Task: estimate the MACE-MPA-0 (machine-learned potential) result for ordered PbZr0.5Ti0.5O3 (Pmm2) ((001) biaxial strain, ε = +1%).
Answer: lowest q = 0 optical phonon frequency ν_opt (minus sign if imaginary) 36.48 1/cm

Task: estimate the r2SCAN result for epsilon-titanium(II) hydride (+1.6% biaxial strain in (001), no Poisson relaxation).
Answer: lowest q = 0 optical phonon frequency ν_opt (minus sign if imaginary) 1024 1/cm

Task: estimate the PBE result for rock-salt lanthanum monoantimonide (Fm-3m) ((001) biaxial strain, ε = +0.5%).
Answer: lowest q = 0 optical phonon frequency ν_opt (minus sign if imaginary) 113.2 1/cm

Task: estimate the MACE-MPA-0 (machine-learned potential) result for ordered Sn0.5Ge0.25Si0.25 (Pmm2).
Answer: lowest q = 0 optical phonon frequency ν_opt (minus sign if imaginary) 52.90 1/cm

Q: What does MACE-MPA-0 (machine-learned potential) give for TiSi3C4 (P-4m2)?
A: The lowest q = 0 optical phonon frequency ν_opt (minus sign if imaginary) is 156.7 1/cm.

Task: estimate the r2SCAN result for CeMg2Si2-type BaPd2As2.
Answer: lowest q = 0 optical phonon frequency ν_opt (minus sign if imaginary) 74.57 1/cm

Task: estimate the r2SCAN result for ScTiN2 (P4/mmm) (at 15 GPa).
Answer: lowest q = 0 optical phonon frequency ν_opt (minus sign if imaginary) 298.5 1/cm

Q: What does GFN1-xTB (tight binding) give for ordered Si0.5Sn0.5 (P63mc)?
A: The lowest q = 0 optical phonon frequency ν_opt (minus sign if imaginary) is 25.24 1/cm.

Task: estimate the MACE-MPA-0 (machine-learned potential) result for Hf2GeSiO8 (I-4).
Answer: lowest q = 0 optical phonon frequency ν_opt (minus sign if imaginary) 131.3 1/cm

Q: What does PBEsol give for rubidium hexafluoroantimonate (R-3)?
A: The lowest q = 0 optical phonon frequency ν_opt (minus sign if imaginary) is 51.56 1/cm, the orientationally averaged electronic relative permittivity ε_r,∞ is 2.055, the mean long-wavelength refractive index is 1.433 and the n_e − n_o is 0.013.

Q: What does PBE give for cadmium difluoride (P42/mnm)?
A: The lowest q = 0 optical phonon frequency ν_opt (minus sign if imaginary) is 46.07 1/cm, the orientationally averaged electronic relative permittivity ε_r,∞ is 2.582, the mean long-wavelength refractive index is 1.607 and the n_e − n_o is 0.044.
In the lab, CdF2 (Fm-3m) shows an electronic permittivity of 2.4 and a refractive index of 1.53 (at 5500 nm).

Q: What does PBE give for lutetium orthotantalate (P21)?
A: The lowest q = 0 optical phonon frequency ν_opt (minus sign if imaginary) is 107.9 1/cm.

Q: What does PBEsol give for tetragonal hafnium dioxide (+1.6% strain applied along the [100] axis)?
A: The lowest q = 0 optical phonon frequency ν_opt (minus sign if imaginary) is -46.73 1/cm, the orientationally averaged electronic relative permittivity ε_r,∞ is 5.182 and the mean long-wavelength refractive index is 2.276.
In the lab, unstrained HfO2 (phase not stated) shows an electronic permittivity of 4 (refractive index squared) and a refractive index of 1.95 (infrared).

Task: estimate the PBEsol result for GaAl2 (I4/mmm) (at 7.5 GPa).
Answer: lowest q = 0 optical phonon frequency ν_opt (minus sign if imaginary) 114.5 1/cm

Q: What does PET-OMAD-S (machine-learned potential) give for YScGa2N4 (P4/mmm)?
A: The lowest q = 0 optical phonon frequency ν_opt (minus sign if imaginary) is -185.7 1/cm.

Task: estimate the PBEsol result for CuPt-ordered InP0.5As0.5.
Answer: lowest q = 0 optical phonon frequency ν_opt (minus sign if imaginary) 46.37 1/cm

Q: What does SevenNet-0 (machine-learned potential) give for Ti6TaVC4 (Cm)?
A: The lowest q = 0 optical phonon frequency ν_opt (minus sign if imaginary) is 123.0 1/cm.

Task: estimate the PBE+D3(BJ) result for BiSbS2I2 (Pmn21) (+1.5% strain applied along the [100] axis).
Answer: lowest q = 0 optical phonon frequency ν_opt (minus sign if imaginary) 28.62 1/cm

Q: What does PBEsol give for AlSc2N3 (Immm) (remark: doubtful)?
A: The lowest q = 0 optical phonon frequency ν_opt (minus sign if imaginary) is 125.2 1/cm.

Task: estimate the LDA result for hexagonal-diamond Ge (P63/mmc) (+3.6% biaxial strain in the (0001) plane).
Answer: lowest q = 0 optical phonon frequency ν_opt (minus sign if imaginary) 54.72 1/cm

Task: estimate the Stillinger-Weber (force field) result for ordered Cd0.75Zn0.25Se (Cm).
Answer: lowest q = 0 optical phonon frequency ν_opt (minus sign if imaginary) 74.33 1/cm

Task: estimate the PET-OMat-S (machine-learned potential) result for CuAc4HgGe2 (R-3m).
Answer: lowest q = 0 optical phonon frequency ν_opt (minus sign if imaginary) 37.79 1/cm

Q: What does SevenNet-l3i5 (machine-learned potential) give for CuAu-ordered Al0.5Ga0.5N?
A: The lowest q = 0 optical phonon frequency ν_opt (minus sign if imaginary) is 245.2 1/cm.

Q: What does PBEsol give for LiNaO (P4/nmm) (-1.6% biaxial strain in the (001) plane)?
A: The lowest q = 0 optical phonon frequency ν_opt (minus sign if imaginary) is 188.1 1/cm and the orientationally averaged electronic relative permittivity ε_r,∞ is 2.971.

Q: What does PBE give for CaMn2PAs (P3m1)?
A: The lowest q = 0 optical phonon frequency ν_opt (minus sign if imaginary) is 118.3 1/cm.

Q: What does PET-OMAD-S (machine-learned potential) give for SnAs2Te4 (I-4m2)?
A: The lowest q = 0 optical phonon frequency ν_opt (minus sign if imaginary) is -105.6 1/cm.

Q: What does PBEsol give for ordered AlP0.5As0.5 (R3m) (constrained to the Ga2PAs lattice)?
A: The lowest q = 0 optical phonon frequency ν_opt (minus sign if imaginary) is 83.03 1/cm.

Q: What does PBE+D3 give for AlBNAs (P-6m2) (at 4.5 GPa)?
A: The lowest q = 0 optical phonon frequency ν_opt (minus sign if imaginary) is -96.76 1/cm.

Q: What does GFN1-xTB (tight binding) give for ordered Ge0.625Si0.375 (P3m1) ((0001) biaxial strain, ε = +1%)?
A: The lowest q = 0 optical phonon frequency ν_opt (minus sign if imaginary) is 47.85 1/cm.

Q: What does MACE-MPA-0 (machine-learned potential) give for Ta2S5 (Pbam)?
A: The lowest q = 0 optical phonon frequency ν_opt (minus sign if imaginary) is 24.71 1/cm.

Task: estimate the PET-OMat-S (machine-learned potential) result for TiWO5 (I4mm).
Answer: lowest q = 0 optical phonon frequency ν_opt (minus sign if imaginary) -178.9 1/cm

Task: estimate the r2SCAN result for hexagonal nickel monotelluride (+1% biaxial strain in (0001), no Poisson relaxation).
Answer: lowest q = 0 optical phonon frequency ν_opt (minus sign if imaginary) 83.20 1/cm